First-principles data

Task: estimate the AM05 result for C15 Mg2La (Fd-3m).
Answer: volume per atom 27.5 Å3/atom
Experiment gives it a volume of 28.49 Å³/atom (295 K, diffraction).

Q: What does DFT-PBE give for ordered AuCl₀.₅Br₀.₅ (I4₁md, #109) (-3.6% biaxial strain in the (001) plane, other dimensions held)?
A: The mean distance to the closest neighbouring atom is 2.355 Å, the shortest Br–neighbor distance in the first coordination shell is 2.436 Å and the longest Br–neighbour distance in the first coordination sphere is 2.436 Å.

Task: estimate the DFT-PBE result for PtWS₂Te₂ (P3m1, #156) (remark: doubtful: it includes the strain energy of another functional's geometry).
Answer: E_f -0.23 eV per atom

Task: estimate the WC result for zinc-blende gallium(III) arsenide.
Answer: theoretical energy gap 0.00 eV
As measured, it has a band gap of 1.4 eV (300 K).

Q: What does DFT-PBEsol give for YMn3Nb3Ge6 (P6mm) (+1.6% biaxial strain in the (0001) plane)?
A: The lattice parameter a is 5.467 Å, the c lattice constant is 8.269 Å, the theoretical density is 7.511 g/cm3, the mean distance to the closest neighbouring atom is 2.568 Å, the shortest Nb–neighbor distance in the first coordination shell is 2.731 Å and the longest Nb–neighbour distance in the first coordination sphere is 2.831 Å.

Task: estimate the HSE06@PBE result for a 2D sheet of PtPdSe₂S₂ (+1.5% uniaxial strain along a shortest lattice vector) (remark: doubtful).
Answer: electron affinity (EA) 4.33 eV

Task: estimate the DFT-PBE result for ordered GaP₀.₈As₀.₂ (R3m, #160).
Answer: theoretical lowest direct band-gap energy E_dir 1.103 eV
Experiment gives GaP0.8As0.2 (alloy, F-43m) a smallest direct gap of 2.44 eV (polycrystal, 1e+17 carriers per cm³, 300 K, electroreflectance).

Q: What does PET-OMAD-S (machine-learned potential) give for ordered InP₀.₆As₀.₄ (Cm, #8)?
A: The lowest Γ-point phonon frequency excluding acoustic modes (imaginary reported as negative) is 48.38 cm-1.